Calculated properties

Formula & Space group & System & Functional & Remark & Result & experiment \\
\hline
epsilon-GaSe & - & - & PBEsol, with the gap widened to HSE06's & - & electronic permittivity with the gap widened to HSE06's 7.0; static permittivity with the gap widened to HSE06's 9.5 & - \\
Y6N5 & C2/m & - & r2SCAN with the coupling to phonons & - & Sommerfeld coefficient γ in r2SCAN, with any correction for spin-orbit coupling 5.90 mJ/(mol K²) & - \\
GeSi2N2 & Cmc21 & - & DFT-r2SCAN & - & net moment 0.0 μB/atom & - \\
HgCdTe$_{2}$ & #216 & - & r2SCAN+rVV10 & - & density 6.80 g/cm³; energy above competing phases 4 meV/atom; cohesive energy 2.10 eV/atom & - \\
Cu$_{3}$AlGeS$_{5}$ & #1 & - & DFT-r2SCAN & - & energy of formation -0.6 eV/atom & - \\
CuAu I & - & - & r2SCAN+rVV10 & - & volume 14 Å³/atom & volume = 14.39 Å³/atom (diffraction) \\
CaCoGa$_{2}$Al$_{4}$ & #123 & - & DFT-r2SCAN & - & energy of formation -0.4 eV/atom & - \\
BaAs2O6 & P-31m & - & DFT-r2SCAN & - & net moment 0.0 μB/atom & - \\
CaNi$_{2}$F$_{6}$ & #162 & - & r2SCAN+U & - & energy of formation -2.9 eV/atom & - \\
AlSe & #194 & - & HSE06+D3 & - & volume 24 Å³/atom & - \\
Cs4Pr2Se3S4 & P2 & gap: HSE06, wavelength: 589, thickness: 500 & DFT-r2SCAN & 4f levels left out & theoretical Kane energy of the transition across the least direct gap 0.42 eV & - \\
BeP$_{2}$ & #33 & - & DFT-r2SCAN & - & volume 16 Å³/atom & - \\
PdSiSe$_{3}$ & #12 & - & r2SCAN+rVV10 & - & energy of formation -0.5 eV/atom & - \\
Bi6GeTe9I2 & P-3m1 & - & r2SCAN+rVV10 & - & net moment 0.0 μB/atom & - \\
BaSrGe & Pnma & - & LAK & - & density 4.37 g/cm³ & - \\
YBi3Te6 & R-3m & - & DFT-HSE06 & - & theoretical least direct gap 1.33 eV & - \\